Simulation summary

Q: What does LDA give for the (010) surface of BaCaCdPAs (Cmc21) (8.6 Å film)?
A: The electron affinity (EA) is 2.1 eV.

Task: estimate the N12 result for a neutral gold self-interstitial (Au_i) in Ag12AuIn2Sn (P4mm) (32 atoms/cell).
Answer: average DOS within approximately ±0.4 eV of the Fermi level 0.279 states/eV per atom

Task: estimate the r2SCAN result for MgSc2Sn2 (P4/mbm).
Answer: formation enthalpy -0.6 eV per atom

Task: estimate the HSE12s result for Li2BaSiSTeSe2 (Cm).
Answer: theoretical band gap 2.3 eV

Task: estimate the HSE06 result for a (100)-oriented surface of FeLuO3 orthoferrite (5.5 Å thick film).
Answer: mean NN distance 1.957 Å, film thickness measured between the outermost atomic centers 4.527 Å and shortest interatomic distance 1.880 Å

Task: estimate the r2SCAN result for AgCuGa2Se3Te (P1).
Answer: formation enthalpy -0.5 eV per atom

Q: What does r2SCAN give for a tin dopant on a magnesium site (SnMg) in MgRhRuZr (P4mm) (1 in every 8 substituted)?
A: The cell length a is 3.221 Å, the c-axis lattice parameter is 6.280 Å, the ⟨d⟩ from the doped site to its 14 NNs is 2.954 Å and the ΔV_atom/V_atom is 0.670 %.

Experimentally, AgAlTe2 (I-42d) has a band gap of 2.27 eV (300 K, room-temperature measurement quoted from Tell et al.).
Q: What does RS-DDH give for AgAlTe2 (silver aluminum ditelluride) (I-42d)?
A: The theoretical largest gap near EF is 2.103 eV and the theoretical gap between the highest occupied and lowest unoccupied levels is 2.103 eV.